Calculated properties

compound	space group	system	theory	remark	result	experimental value
Pt2Mo-type MoNi₂	-	(001) in-plane biaxial strain of +2%, no out-of-plane cell relaxation	PBE	-	density of states within about 0.2 eV of the Fermi energy 0.773 states/eV per atom; average vF 3.682 10⁵ m/s; elastic strain energy 16.29 meV/atom; half-trace of the in-plane stress tensor (compression negative) 10.17 GPa	-
NbZrTiO6	P3m1	-	PBEsol	-	net magnetization 0.11 μB per atom	-
ZrTiSi₂	Pmn2₁	(001) in-plane biaxial strain of -2.4%, no out-of-plane cell relaxation	PBE	-	mean nearest-neighbour distance 2.502 angstrom; shortest Zr–neighbor distance in the first coordination shell 2.676 angstrom; d_max from Zr to its first coordination shell 2.910 angstrom	-
WRe2SnTe8	Pm	at 6 GPa	PBE+D3(BJ)	-	d_max from Sn to its first coordination shell 3.324 angstrom; volume change -9.691 %	-
ZrTe2	-	sheet, +1.5% biaxial strain in its plane	LDA	-	WF 5.13 eV	-
Ag3Zn3Ge2	Pmm2	+2.4% biaxial strain in the (001) plane	r2SCAN	-	V/N 16.8 Å³/atom	-
PtCuAl₄	P4/mmm	-	SevenNet-l3i5 (machine-learned potential)	-	ΔHf -0.41 eV per atom	-
MgCd₃S₄	Amm2	uniaxial [001] strain of -4.5%	PBE	-	elastic strain energy 4.319 meV/atom; uniaxial stress (tension positive) -1.096 GPa	-
MgZn₄S₄Se	R3m	uniaxial [11̄00] strain of -0.75%	PBEsol	-	electron band mass 0.16 m_e	-
Au2SiP2	Cmcm	at 4.5 GPa	PET-OMAD-S (machine-learned potential)	-	V/N 18.2 Å³/atom	-
SnZr₂O₆	C2	-	PBEsol	-	frequency of the lowest Γ-point optical mode (negative values denote imaginary frequencies) 58.78 cm-1	-
WMoN2	Pmm2	-	r2SCAN+rVV10	-	density of states within about 0.2 eV of the Fermi energy 0.505 states/eV per atom; average vF 5.680 10⁵ m/s	-
C	-	sheet, +4% uniaxial strain in its plane, at right angles to a shortest lattice vector	AM05	-	VBM depth below vacuum 4.36 eV	-
Rh₅B₄	P6₃/mmc	uniaxial [112̄0] strain of -1.5%	r2SCAN	-	lattice parameter a 3.316 angstrom; c 20.52 angstrom; density ρ 9.566 g/cm3; mean nearest-neighbour distance 2.113 angstrom; shortest Rh–neighbor distance in the first coordination shell 2.060 angstrom; d_max from Rh to its first coordination shell 2.310 angstrom	unstrained Rh5B4 (hexagonal, P63/mmc): a = 3.306, c = 20.394 Å, density = 9.6 g/cm³ (theoretical density from lattice)
Ti2CuAl	Pmmm	-	PW91	-	density of states within about 0.2 eV of the Fermi energy 1.012 states/eV per atom	-
BaPbZr₂O₆	I4mm	+0.8% isotropic strain within the (001) plane	PET-OMAD-S (machine-learned potential)	-	elastic strain energy 1.537 meV/atom; half-trace of the in-plane stress tensor (compression negative) 2.110 GPa	-
LiTaO₃	C2/c	-	PBE	-	lattice parameter a 5.611 angstrom; length of lattice vector b 8.872 angstrom; c 9.983 angstrom; density ρ 6.318 g/cm3; mean nearest-neighbour distance 1.974 angstrom; β (conventional cell) 93.56 °	LiTaO3 (3m, R3c): density = 7.45 g/cm³ (single crystal)
Na2IrO3	C2/m	-4.5% biaxial strain in the (001) plane	PBE	-	d_max from Na to its first coordination shell 2.446 angstrom; relative change in the (001) interplanar spacing 3.435 %	-
Al₅InAs₃P₃	P1	+3.6% strain along [100], no Poisson relaxation	GFN1-xTB (tight binding)	-	elastic strain energy 9.190 meV/atom; uniaxial stress (tension positive) 3.648 GPa	-
B2 MgAg	Pm3̄m	-	PBEsol	-	V/N 17.7 Å³/atom	volume = 18.00 Å³/atom (diffraction)
W₃VS₅Se₃	P3m1	-	PBE	-	net magnetization 0.07 μB per atom	-
β-H₂CdO₂	-	-	r2SCAN+D3(BJ)-ATM	without LO-TO splitting	maximum zone-center phonon frequency (no LO-TO splitting) 3779 cm-1	highest zone-centre phonon = 3607 cm⁻¹ (powder, infrared absorption)
Hf₃ZrO₈	P1	keeping the ZrTi₃O₈ lattice	PBE	-	electron band mass 1.39 m_e	-
MgCdZn2Se4	Cm	-	PBEsol	-	mean distance d_avg of the 4 nearest atoms from the Se site 2.527 angstrom	-